[r²SCAN] orthorhombic WPt (Pmma): density = 20.63 g cm⁻³, formation energy with respect to competing phases = 18 meV per atom, crystal binding energy relative to isolated atoms = 7.07 eV atom⁻¹, Fermi-level density of states = 0.60 per eV per atom
[r²SCAN] rhombohedral Sr₆YAl(BO₃)₆ (R-3): maximum directional lattice thermal conductivity at room temperature from the Boltzmann transport equation with r2SCAN = 2.57 W/(m K)
[HSE] rhombohedral SiSF₈ (R3m): theoretical band gap = 7.1 eV
[r²SCAN+D4] Y2Hg9Ge4F24 (P-3), (0001) surface: E_vac − EF = 4.6 eV
[r²SCAN] cubic nickel monosulfide (Fm-3m), (110)-oriented surface, spin polarisation off: E_vac − EF = 4.8 eV
[G0W0 from r²SCAN] cubic Ba₃Ta₄O₁₂ (Im-3m): G0W0/r2SCAN relative band narrowing at EF = 3 %, G0W0 occupied bandwidth (r2SCAN starting point) = 0.71 eV, G0W0 quasiparticle weight at the Fermi level (r2SCAN starting point) = 0.66
[rev-vdW-DF2] trigonal Bi₂Ge₂Te₅: ΔHf = -0.2 eV atom⁻¹ [experimental value: formation enthalpy = -210 kJ/mol, or -0.2418 eV/atom (powder, 298 K, EMF of concentration cells)]
[GGA-PBEsol] rhombohedral Ca₂Sc₃N₄ (R-3m): shear modulus G = 35 GPa, Young's modulus of elasticity = 94 GPa
[r²SCAN] trigonal CaMg₂P₂ (P-3m1), (0001)-oriented surface: surface energy = 0.8 J/m2
[r²SCAN] orthorhombic YMoN₂ (Pnma): density = 7.36 g cm⁻³, formation energy with respect to competing phases = -57 meV per atom, crystal binding energy relative to isolated atoms = 6.14 eV atom⁻¹, Fermi-level density of states = 0.08 per eV per atom
[HSE06+D3] tetragonal BaCdZnAs₂ (P4/nmm): magnetization M = 0.0 Bohr magnetons per atom
[r²SCAN] cubic Ti₃GaC₄ (Pm-3m): ΔHf = -0.3 eV atom⁻¹
[Boltzmann equation in PET-MAD, on a structure that the potential relaxed and DFT didn't] trigonal LiCuGaAlO₄ (P3m1), temperature: 300: average lattice thermal conductivity at room temperature from the Boltzmann transport equation with a machine-learned potential = 10.45 W/(m K), κL along the highest-κL direction (BTE, MLIP, 300 K) = 13.33 W/(m K), lattice contribution to the thermal conductivity at room temperature, minimized over direction (Boltzmann equation, ML interatomic potential) = 4.69 W/(m K), ratio of κL along the most conductive direction to that along the least conductive at room temperature (Boltzmann transport, ML interatomic potential) = 2.84, isotropic average of κl at room temperature in the absence of isotopic disorder (MLFF-based Boltzmann transport calculation) = 10.69 W/(m K), phonon ⟨Γ/ω⟩ at room temperature (MLIP, BTE) = 2.74 %
[r²SCAN] monoclinic trititanium pentaoxide (C2/m), spin polarisation off: density = 4.36 g cm⁻³, crystal binding energy relative to isolated atoms = 6.74 eV atom⁻¹, Fermi-level density of states = 0.358 per eV per atom [experimental value: Ti3O5 (monoclinic, C2/m): density = 4.24 g/cm³ (theoretical density), cohesive energy = 6.5978 eV per atom (0 K)]
[r²SCAN] monoclinic CuB₆Se₂ (C2/c): incompressibility = 83 GPa
[r²SCAN+rVV10] monoclinic thionyl difluoride (P2₁/c), (20-1)-oriented surface: surface energy = 0.1 J/m2
[r²SCAN+U] tetragonal Ni₄VO₅ (I4/m): V/N = 9 Å3/atom
[r²SCAN] orthorhombic Be₂Al₂CSe₂S (Pmm2): ΔHf = -0.8 eV atom⁻¹
[r²SCAN+U] kusachiite (copper bismuthate): incompressibility = 61 GPa
[r²SCAN] orthorhombic silicon(II) sulfide (Pmma): magnetization M = 0.0 Bohr magnetons per atom
[r²SCAN] orthorhombic CsBaP (Pnma): magnetization M = 0.0 Bohr magnetons per atom
[r²SCAN] trigonal HgGe₅Si₂SbAs (P3m1), (01-14)-oriented surface (remark: may be polar): surface energy = 0.8 J/m2
[a learned potential, at 300 K with vibrations, on a structure that the potential relaxed and DFT didn't] hexagonal MoReSi₂ (P-6m2): vibrationally corrected equilibrium volume at room temperature (machine learning interatomic potential) = 14.37 Å3/atom
[PBEsol, with HSE06's band energies] rhombohedral TbBiO₃ (R-3), carriers: electrons: μn from full matrix elements, maximum over axes = 71 cm² V⁻¹ s⁻¹, electron mobility perpendicular to the c axis in a tetragonal, trigonal or hexagonal crystal = 27 cm² V⁻¹ s⁻¹, μe along c = 71 cm² V⁻¹ s⁻¹, electron weighted mobility μw (mobility × DOS mass^(3/2)) = 29 cm² V⁻¹ s⁻¹, momentum relaxation time τm of electrons = 16 fs, absolute value of the Seebeck coefficient S at n = 10¹⁸ cm⁻³ (n-type, same model) = 410 μV/K